DFT results

Se2TaTe4Ti2 (P3m1) by hybrid DFT (HSE06) (remark: doubtful: it includes the strain energy of another functional's geometry) => ΔHf -0.8 eV/atom
Hf3N4O2Zr (Amm2) by hybrid DFT (HSE06) (remark: doubtful: it includes the strain energy of another functional's geometry) => ΔHf -2.4 eV/atom
AgCd2InS4 (Cm) by MACE-MPA-0 (machine-learned potential) => ΔHf -0.5 eV/atom
CSe2 (P-3m1) by DFT (LDA) => ΔHf 1.3 eV/atom
cubic CuF6Zr (Fm-3m) by DFT-PBEsol => ΔHf -2.9 eV/atom
Cr3NbHf2N6 (P3m1) by DFT (r2SCAN) => ΔHf -1.2 eV/atom
P4ScZr (P6/mmm) by WC (remark: doubtful: it includes the strain energy of another functional's geometry) => ΔHf -0.5 eV/atom
Mg2SiSnSr2 (P21/m) by PET-OMAD-S (machine-learned potential) => ΔHf -0.5 eV/atom
Ag4InSn2Sb (I4/mmm) by hybrid DFT (HSE06) => ΔHf 0.2 eV/atom
Mn3Zr5 (P4/mmm) by DFT (r2SCAN) (remark: doubtful: a missing or small moment may come from starting with too little spin, or none) => ΔHf 0.1 eV/atom
InRu4Zr5 (P4/mmm) by DFT-PBEsol => ΔHf -0.6 eV/atom
Nb5Ta (P-62m) by WC (remark: doubtful: it includes the strain energy of another functional's geometry) => ΔHf 0.3 eV/atom
MgCd2Hg2Se5 (C2221) by DFT-PBEsol (remark: doubtful: it relaxed to a cell whose proportions differ from the given one's by over 8%) => ΔHf -0.5 eV/atom
Li2NaRh3S6 (R-3) by optB88-vdW (remark: doubtful: it includes the strain energy of another functional's geometry) => ΔHf -0.9 eV/atom
Ag3Pt6Ru (P3m1) by DFT (r2SCAN) => ΔHf 0.0 eV/atom
C2H12Tl2N2 (P21/c) by r²SCAN+D4+SOC => ΔHf 0.1 eV/atom
Sb2U (Pnma) by DFT-PBEsol => ΔHf -0.2 eV/atom; vs experiment: Sb2U (P4/nmm): formation enthalpy = -175.7 kJ/mol (298.15 K, National Bureau of Standards evaluation of thermochemical data)
Mo8Ru (I4/mmm) by DFT-PBEsol => ΔHf 0.1 eV/atom
Pt2Si4Ti3 (P3m1) by DFT-PBEsol => ΔHf -0.5 eV/atom
Co4FeMn3 (Im-3m) by r²SCAN-L (remark: doubtful: it includes the strain energy of another functional's geometry) => ΔHf -0.1 eV/atom
Co7Fe2Pd3 (Cm) by BEEF-vdW (remark: doubtful: it includes the strain energy of another functional's geometry) => ΔHf 0.1 eV/atom
Cd3Rh2 (P-3m1) by hybrid DFT (HSE06) => ΔHf -0.1 eV/atom
NiSi2Ti (Pmn21) by DFT-PBEsol => ΔHf -0.6 eV/atom
PbZn2O3 (Immm) by MS2 (remark: doubtful: it includes the strain energy of another functional's geometry) => ΔHf -1.2 eV/atom
CoPtRu6Si8 (Pm) by MACE-MPA-0 (machine-learned potential) => ΔHf -0.6 eV/atom
Zr3Pt4Sb2As2 (I-42m) by mBEEF (remark: doubtful: it includes the strain energy of another functional's geometry) => ΔHf -1.0 eV/atom
Cd4MnSe4Te (I-4) by DFT (r2SCAN) => ΔHf -0.8 eV/atom
AcClFeO6 (P312) by rSCAN (remark: doubtful: it includes the strain energy of another functional's geometry) => ΔHf -1.2 eV/atom
Al4C6Ti3 (R-3m) by DFT-PBEsol => ΔHf -0.4 eV/atom
F6NO2V (C2/m) by rev-vdW-DF2 => ΔHf -1.9 eV/atom
Al2InN5Sc2 (P-1) by DFT (r2SCAN) => ΔHf -1.3 eV/atom
ordered Cd0.5Zn0.5O (I41/amd) by DFT (r2SCAN) => ΔHf -1.4 eV/atom